Computed values

At the GGA-PBE level, GaKF<sub>4</sub> (No. 119) shows an atomic volume of 17.3 Å3/atom. When GaKF4 (Pnma) is measured, the volume is 14.56 Å³/atom (diffraction).
According to SevenNet-l3i5 (machine-learned potential), Al<sub>2</sub>AsN (No. 8) (-0.5% (010) biaxial strain) has an atomic volume of 15.8 Å3/atom.
At the GGA-PBE level, Cd2Zn3Se2Te3 (R3m) shows an atomic volume of 29.6 Å3/atom.
According to GGA-PBEsol, SnGe (I-4m2) (+0.8% biaxial strain in the (001) plane) has an atomic volume of 28.8 Å3/atom.
According to SCAN, NiMn (No. 187) (remark: not the ground state; doubtful) has an atomic volume of 10.3 Å3/atom. When NiMn (P4/mmm) is measured, the volume is 11.89 Å³/atom (diffraction).
According to PBE+D3, In2B3N5 (Imm2) has an atomic volume of 9.1 Å3/atom.
According to PET-OMat-S (machine-learned potential), IrLaSi<sub>3</sub> (No. 107) (-1% (001) biaxial strain) has an atomic volume of 18.0 Å3/atom. Measurements on unstrained IrLaSi3 (I4mm) find a volume of 18.04 Å³/atom (diffraction).
At the r²SCAN level, rock-salt NbC (No. 225) shows an atomic volume of 11.2 Å3/atom. In experiments on it, the volume is 11.16 Å³/atom (diffraction).